Measurements on HgSO4 (Pmn21) find a band gap of 4.13 eV (298 K, UV-Vis-NIR transmittance). When HgSO4 in Pmn21 is calculated with B3LYP, the calculated electronic band gap is 3.31 eV.
We ran r2SCAN+D3 on Sr3Ga3TaSi2O14 in P321 (remark: of the electrons alone, at long wavelengths) and found that its n is 1.80 and its linear birefringence is 0.0597.
In the lab, RbI (Fm-3m) shows a volume of 49.21 Å³/atom (diffraction). We ran MS2 on B1 RbI and found that its volume is 50.2 Å³ per atom.
When Ag7PbP3S12 in P2_1/c is calculated with GGA-PBEsol, the formation enthalpy is -0.23 eV/atom.